Computed values

compound  symmetry  system  method  result  expt.
rhombohedral perovskite LAO  -  -  r²SCAN+SOC  atomic volume 11 Å^3/atom  volume = 10.85 Å³/atom (diffraction)
AuK3CsCl3  Pm-3m  -  DFT (LDA)  electron effective mass 0.57 m₀  -
2H-WSe2  P63/mmc  -  DFT (LDA)  E_form -0.6 eV/atom  formation enthalpy = -190.2 kJ/mol (298.15 K, third-law evaluation of vapour pressures at 1173-1423 K, uncertainty 10 kJ/mol, Knudsen effusion)
Ca2RhN2  I4/mmm  -  r²SCAN+rVV10  theoretical band gap 0.0 eV  -
Al2Pt3La  P6/mmm  applied [0001]–[11-20] shear of +6.75%  DFT-r2SCAN  DOS within ~0.2 eV of EF 0.309 states/eV per atom; strain-induced change in total energy 18.33 meV atom⁻¹; shearing stress (τ) 4.773 GPa  -
AuBa2O2Br  R-3m  -  r²SCAN+D3(BJ)-ATM  electron effective mass 0.64 m₀  -
CdNaRbSe2  I-4m2  -  mBEEF  hole conductivity effective mass (directional harmonic mean) 0.788 m₀  -
V2Si  I4/mcm  same cell size and shape as Mo2Si  DFT-r2SCAN  mean NN distance 2.518 Å; mean bond length between the V site and its 15 nearest neighbours 2.912 Å  -
ZrSn2F8  C2/m  -1.2% biaxial strain parallel to (001)  DFT (LDA)  theoretical band gap 3.6 eV  -
HfTiSSe3  P3m1  at 1.5 GPa  DFT (LDA)  DOS within ~0.2 eV of EF 0.200 states/eV per atom  -
AgAlTe2 (silver aluminum telluride)  P3m1  -  vdW-DF3-opt1  atomic volume 27 Å^3/atom  AgAlTe2 (I-42d): volume = 29.31 Å³/atom (diffraction)
TlPt2Ti2Sb  I-42d  -  PET-OMat-S (machine-learned potential)  atomic volume 20 Å^3/atom  -